C13H20Br2O5 (P1): theory against experiment

Volume
- expt.: 9.97 Å³/atom (173 K, diffraction)
- calculated, r2SCAN+rVV10: 9.45 Å³/atom